Simulation summary

C18H48Ge4Si in R3 was studied in r2SCAN+rVV10, where its hull distance equals 68 meV atom⁻¹, its cohesive energy (E_coh) equals 3.99 eV atom⁻¹ and its crystallographic density D_x equals 1.52 g/cm³.
PbK2GeCl6 in R3 was studied in r2SCAN+rVV10, where its basal-plane hole effective mass equals 0.60 m_0 and its m_h* along c equals 0.82 m_0.
ScCuS2 in P3m1 was studied in hybrid DFT (HSE06), where its calculated electronic band gap equals 1.89 eV. Experiment gives it a band gap of 2.05 eV (powder, diffuse reflection spectroscopy).
Within r2SCAN+U+rVV10, VCl4 in P-1 is found to have an elastic tensor component C24 of -0.6 GPa, an elastic tensor component C25 of -0.2 GPa, an elastic tensor component C26 of 0.8 GPa, an elastic tensor component C34 of -0.3 GPa, an elastic tensor component C35 of 0.9 GPa and an elastic tensor component C36 of -0.1 GPa.
KNa2MnCl6 in P1 was studied in r2SCAN+U+rVV10, where its CBM effective mass equals 16.00 m_0.
YAg6Al6 in Immm was studied in DFT (r2SCAN), where its CIELAB lightness L* equals 84, its a* equals 0.00, its CIELAB b* equals 2 and its CIELAB chroma C* equals 2.
Y8CTe4S3 in R-3m was studied in DFT (r2SCAN), where its CIELAB lightness L* equals 65, its a* equals 2, its CIELAB b* equals 13 and its CIELAB chroma C* equals 13.
Within DFT (r2SCAN), Ru2NbSc in Pmma is found to have a formation energy per atom of -0.57 eV atom⁻¹.